compound  space group  case  theory  remark  result  observed
Cs$_{3}$K(TeO$_{3}$)$_{2}$  P$\bar{3}$m1, no. 164  -  r2SCAN+rVV10, without spin-orbit coupling, averaged at 300 K, over all directions  -  direction-averaged hole mass 5.82 m_0  -
Pb3Ti4O12  R-3  -  PBEsol  -  formation energy -2.35 eV per atom  -
SmN  Fm-3m  no spin  r2SCAN  -  formation energy -1.75 eV per atom  SmN (rock salt, Fm-3m): formation enthalpy = -330 kJ/mol
PbMo$_{2}$O$_{5}$(SeO$_{3}$)$_{2}$  P$\bar{1}$, no. 2  (100)-oriented surface  r2SCAN+rVV10  -  surface energy 0.18 J m⁻²  -
RaIrGa4  Pmma  -  r2SCAN  -  formation energy -0.46 eV per atom  -
ordered AlSb$_{0.75}$As$_{0.25}$  P$\bar{4}$3m, no. 215  -  an optimally tuned hybrid (PBE-based, with a spin-orbit correction)  -  calculated direct–fundamental bandgap difference (optimally tuned hybrid functional) 0.17 eV  -
Ag$_{2}$GaO$_{3}$  C2/m, no. 12  -  r2SCAN  -  formation energy -0.96 eV per atom  -
YNi$_{4}$Ge  P6$_{2}$22, no. 180  (10$\bar{1}$0)-oriented surface  r2SCAN  on the Y3Ni2Ge side of (10−10), N next to Ni and Y, H to Ni  ΔE‡_diss(NH$_{3}$*, r²SCAN) 0.55 eV  -
HfOS  P4/nmm, no. 129  -  r2SCAN+rVV10  -  total magnetic moment per atom 0.00 Bohr magnetons per atom  -
Ba3Pt2Bi7  P2/m  (11-3) surface  r2SCAN+rVV10  -  E$_{vac}$ − E$_{F}$ 3.54 eV  -
TiCr2  I4/mmm  -  r2SCAN  -  volume per atom 14.2 Å³ per atom  TiCr2 (P63/mmc): volume = 14.05 Å³/atom (diffraction)
W$_{2}$Be$_{3}$Si  Cmcm, no. 63  -  r2SCAN  -  formation energy -0.28 eV per atom  -
RhPdIn2  Fm-3m  -  r2SCAN  -  modulus of rigidity 33 GPa; elastic modulus 92 GPa  -
Be$_{3}$Po$_{2}$Te  Cmc2$_{1}$, no. 36  hydrogen interstitial (H$_{i}$)  the study of a defect (r2SCAN, against HSE06's band edges)  -  defect formation energy E$_{f}$ (E$_{F}$ at midgap, most favorable chemical potentials) 1.16 eV  -
LiHg$_{2}$GaTe$_{4}$  I$\bar{4}$, no. 82  -  r2SCAN+rVV10  -  calculated band-gap energy 0.84 eV  -
BaCa$_{2}$N$_{2}$  P$\bar{3}$m1, no. 164  -  r2SCAN  -  total magnetic moment per atom 0.00 Bohr magnetons per atom  -
Ti19GeS36  P-3m1  face: (1 1 0)  r2SCAN  -  area fraction of the dominant facet family in the Wulff shape 73 %; flatness of the Wulff construction 8.09; elongation of the equilibrium crystal shape 1; formation energy at a particle size of 5 nm -1.449 eV per atom; relative area of the {110} form in the equilibrium morphology 0.0 %  -
Hf$_{3}$Ti$_{2}$Ta$_{7}$Au$_{3}$  Cmmm, no. 65  -  PBEsol  -  volume per atom 17.9 Å³ per atom  -
Zr$_{14}$N$_{15}$  P$\bar{3}$m1, no. 164  -  r2SCAN  -  formation energy -1.87 eV per atom  -
Ba$_{3}$Hf$_{2}$TaNbO$_{12}$  Cmme, no. 67  -  HSE06  -  total magnetic moment per atom 0.00 Bohr magnetons per atom  -
Al$_{2}$TiN$_{2}$  P$\bar{6}$m2, no. 187  -  HSE06  -  calculated band-gap energy 0.00 eV  -
MgCdTe2  I-42d  -  HSEsol  -  formation energy -0.78 eV per atom  -
Sr$_{2}$SnO$_{4}$  Pbam, no. 55  (111)-oriented surface  r2SCAN  -  adsorption energy of intact H$_{2}$ (r²SCAN) -0.11 eV  -
Mg$_{14}$CdPb  P$\bar{3}$m1, no. 164  -  r2SCAN  -  mass density 2.97 g cm⁻³; energy above the convex hull of competing phases 52 meV per atom; cohesive energy of the solid 1.74 eV per atom; total density of states (TDOS) at E$_{F}$ 0.41 per eV per atom  -
CaPd$_{2}$As$_{2}$  Pccn, no. 56  -  r2SCAN  -  mass density 7.05 g cm⁻³; energy above the convex hull of competing phases 14 meV per atom; cohesive energy of the solid 4.01 eV per atom; total density of states (TDOS) at E$_{F}$ 0.36 per eV per atom  -
Ti$_{3}$VC$_{3}$N  R3m, no. 160  -  r2SCAN  -  calculated band-gap energy 0.00 eV  -
Sr$_{8}$ScV$_{3}$O$_{16}$  P$\bar{1}$, no. 2  -  r2SCAN+U  -  formation energy -3.10 eV per atom  -
YZrF$_{7}$  P2$_{1}$, no. 4  (001)-oriented surface  r2SCAN  -  adsorption energy of CO calculated with this run's functional -0.32 eV  -
Rh$_{2}$Te$_{2}$O$_{6}$(TeO$_{3}$)  Cc, no. 9  -  r2SCAN  -  calculated band-gap energy 0.83 eV  -
ZrTaCN  P4/mmm, no. 123  -  r2SCAN  -  volume per atom 11.6 Å³ per atom  -
IrSn$_{2}$Sb  Cmce, no. 64  -  r2SCAN  -  volume per atom 22.4 Å³ per atom  -
La$_{2}$AlVO$_{6}$  C2/m, no. 12  -  r2SCAN+U  -  volume per atom 11.5 Å³ per atom  -